Q: What does GGA-PBEsol give for the (110) face of AgCl [#136] (7.5 Å slab) (remark: doubtful: the cells may differ in a second way, such as a distortion that only some of them made, so their differences needn't come from the stated change)?
A: The calculated lowest direct band-gap energy E_dir is 1.962 eV.
In the lab, bulk AgCl (Fm-3m) shows a smallest direct gap of 5.1 eV (roughly, at an unstated temperature, from the absorption edge).

Q: What does SevenNet-l3i5 (machine-learned potential) give for Ca2Ag2BiSb [#26]?
A: The volume is 26.3 A^3/atom.

Task: estimate the HSE result for the (100) face of TiNi2Al5 [#139] (9.8 Å slab) (remark: doubtful: it includes the strain energy of another functional's geometry).
Answer: surface energy per unit area 1.90 J/m^2

Task: estimate the PBEsol+DMFT result for Rh3Cu4 [#139].
Answer: highest long-lived on-site d-electron moment in the paramagnetic (PM) phase 0.215 μ_B, maximum instantaneous local moment of a d shell 1.278 μ_B and QP mass enhancement 1.231

Q: What does HSE give for CuAg3TiTe4 [#23]?
A: The average distance d_avg from Ag to the 4 nearest atoms is 2.806 Å.

Task: estimate the r²SCAN result for LaInO [#129].
Answer: lattice parameter along the a axis 4.085 Å, c-axis lattice parameter 8.570 Å, crystal density 6.265 g/cm³, mean NN distance 2.635 Å and average distance d_avg from In to the 4 nearest atoms 3.171 Å

Task: estimate the GGA-PBEsol result for the (10-11) surface of Co3Cu2 [R-3m] (8.5 Å film).
Answer: work function 4.63 eV

Task: estimate the BEEF-vdW result for the (100) face of Tl2PtCl5Br [#107] (13.8 Å slab) (remark: doubtful: it includes the strain energy of another functional's geometry).
Answer: surface energy per unit area 0.15 J/m^2

Task: estimate the HSE06+D3 result for a sheet of CdI2-type CaI2 [P-3m1] (2 layers).
Answer: E_vac − E_VBM 7.42 eV

Q: What does r²SCAN give for the point defect S_Se (site 2 of 4) in a sheet of WMo2Se4Te2 (site fraction 1/12) (remark: doubtful)?
A: The electron affinity (EA) is 4.18 eV.

Q: What does SevenNet-l3i5 (machine-learned potential) give for V4GaC3 [#194]?
A: The incompressibility is 233 GPa.

Q: What does SevenNet-0 (machine-learned potential) give for the (001) face of CaAs2 [#62] (5.2 Å slab)?
A: The surface energy per unit area is 0.54 J/m^2.